Calculated properties

Formula  Space group  Theory  Remark  Result  experiment
KW2O6  No. 83  r2SCAN  the magnetic order is undecided  largest atomic moment 0.10 μB; magnetisation 0.02 T; size of the spin polarisation at Fermi level 11 %  -
Cs2SrP2O7  No. 15  r2SCAN, of the electrons alone, at long wavelengths  -  refractive index 1.620; birefringence 0.031  -
CdO  P42/mnm  HSE06  -  energy of formation -1.00 eV per atom  CdO (Fm-3m): formation enthalpy -254.6 kJ/mol (298 K)
Nb12AlSiSb2  Fm-3  r2SCAN  -  net moment 0.00 μB per atom  -
LiPbBiF8  I-4  r2SCAN  -  theoretical least direct gap 3.04 eV  -
ordered SrMg1.5Hg0.5  No. 166  r2SCAN  -  net moment 0.00 μB per atom  -
Ta2CuZn3  No. 166  r2SCAN  -  theoretical band gap 0.00 eV  -
MoO2Cl2  No. 36  r2SCAN+D4  -  density 3.17 g/cm³; energy above competing phases -41 meV/atom  MoO2Cl2 (phase not stated): density 3.31 g/cm³ (290 K)
AuAsTe  No. 29  r2SCAN+D4  -  density 8.45 g/cm³; energy above competing phases 28 meV/atom  -
Bi  No. 225  r2SCAN  -  theoretical band gap 0.00 eV  Bi (phase not stated): band gap 0.8 eV (monolayer, planar honeycomb bonded to SiC(0001), topologically nontrivial gap)
V2MoO8  No. 31  r2SCAN  -  net moment 0.00 μB per atom  -
vacancy-ordered double perovskite Rb2TeCl6  Fm-3m  HSE06  -  theoretical band gap 3.17 eV  optical gap 2.38 eV (300 K, diffuse reflectance)
Bi2TeCl  No. 166  r2SCAN+rVV10  -  density 7.06 g/cm³; energy above competing phases 23 meV/atom; cohesive energy 2.74 eV/atom; states at Fermi level 0.05 per eV per atom  -
Hg3TaOF5  No. 1  r2SCAN+D4  -  density 8.27 g/cm³; energy above competing phases -7 meV/atom  -
Li5Nb5W3O24  No. 146  r2SCAN  -  largest longitudinal piezoelectric stress coefficient 5.32 C/m²; largest longitudinal piezoelectric strain coefficient 51.5 pC/N; largest longitudinal piezoelectric voltage coefficient 81.7 mV m/N; largest piezoelectric shear coefficient 103.1 pC/N; hydrostatic piezoelectric coefficient 9.9 pC/N; largest coupling of a longitudinal thickness vibration 36.5 %  -
SrCdIn  No. 62  r2SCAN, for the best-conducting or the mean polarisation  -  energy of the lowest plasmon for the best-conducting or the mean polarisation 9.93 eV  -
NaMgVO4  No. 63  HSE06  -  theoretical band gap 5.28 eV  -
h-BN  -  r2SCAN+D4  -  lowest optical vibration 50 cm⁻¹; highest vibration at Γ, with the longitudinal shift 1625 cm⁻¹; total width of the hyperbolic ranges 318 cm⁻¹  -
Ba2S3  No. 109  r2SCAN+rVV10  -  energy of formation -1.96 eV per atom  -
Bi2InSe4I  No. 160  r2SCAN with spin-orbit coupling  -  share of the conduction edge's spins on one axis in r2SCAN 50 %; spin splitting at the conduction edge in r2SCAN 172 meV; spin splitting at the valence edge in r2SCAN 133 meV; linear coefficient of the conduction edge's spin splitting in r2SCAN 1.61 eV Å; valley splitting of the valence edge in r2SCAN 0.000 meV  -
K4CdAs2  No. 166  r2SCAN+rVV10  -  lowest optical vibration at Γ 38 cm⁻¹; highest vibration at Γ, with the longitudinal shift 276 cm⁻¹  -
NaZrCl4  P2/m  the Bethe-Salpeter equation (on r2SCAN's bands)  -  binding energy of the lowest singlet exciton by the Bethe-Salpeter equation 1.741 eV; height of the lowest singlet exciton above the lowest triplet 463.0 meV  -
cotunnite-type PbBr2  Pnma  r2SCAN  -  mean electron mass 0.78 electron masses  -
ScWC2  No. 166  r2SCAN  -  mean ε2 of the transitions between bands from 800 to 2500 nm 15.1; mean absorption of a small sphere in water from 700 to 1350 nm 8.4 μm² per μm³; mean absorption of a small sphere in water from 400 to 700 nm 13.7 μm² per μm³  -